{"compound": "In2Sb", "space_group": "P63/mmc, #194", "method": "TM", "volume [A^3/atom]": 26}
{"compound": "Na2TlPSe4", "space_group": "I-42m", "system": "at 2 GPa", "method": "AM05", "volume [A^3/atom]": 26}
{"compound": "ordered Cd0.25Zn0.75Te", "space_group": "R3m, #160", "method": "SevenNet-l3i5 (machine-learned potential)", "volume [A^3/atom]": 31}
{"compound": "Sc2HfN2", "space_group": "Immm, #71", "method": "r²SCAN", "volume [A^3/atom]": 14}
{"compound": "SrZn2O3", "space_group": "Immm, #71", "system": "ε_biax = -1.5% in the (001) plane", "method": "rigid-ion Morse (force field)", "volume [A^3/atom]": 12}
{"compound": "TaMo3", "space_group": "Immm, #71", "method": "PET-OMat-S (machine-learned potential)", "volume [A^3/atom]": 16}
{"compound": "Be2ZnSSe2", "space_group": "Cmc21, #36", "method": "HSE", "volume [A^3/atom]": 18}
{"compound": "AgNCO", "space_group": "P21/m, #11", "system": "ε_biax = +2% in the (001) plane", "measured": "unstrained AgNCO (P21/m): volume 14.89 Å³/atom (diffraction)", "method": "PET-MAD-S 1.6+D3(BJ) (machine-learned potential)", "volume [A^3/atom]": 14}
{"compound": "ScLiGaAl", "space_group": "Pmmm, #47", "method": "GGA-PBEsol", "volume [A^3/atom]": 17}
{"compound": "MgAg2GeSe4", "space_group": "I-42m, #121", "method": "r²SCAN", "volume [A^3/atom]": 26}
{"compound": "Zn2SnTe3Se", "space_group": "Cm, #8", "method": "GGA-PBEsol", "volume [A^3/atom]": 29}
{"compound": "Ca3SeC3", "space_group": "P-6m2, #187", "method": "r²SCAN", "volume [A^3/atom]": 19}
{"compound": "GaB2N2P", "space_group": "I-4m2, #119", "system": "ε_biax = -1% in the (110) plane", "method": "GGA-PBEsol", "volume [A^3/atom]": 9}
{"compound": "D022 NbPd3", "measured": "volume 14.90 Å³/atom (diffraction)", "method": "WC", "volume [A^3/atom]": 15}
{"compound": "tetragonal zircon BiVO4", "measured": "volume 14.63 Å³/atom (diffraction)", "method": "DFT-LDA", "volume [A^3/atom]": 14}
{"compound": "Na4AgCl5", "space_group": "R-3m, #166", "method": "r²SCAN+D3(BJ)-ATM", "volume [A^3/atom]": 21}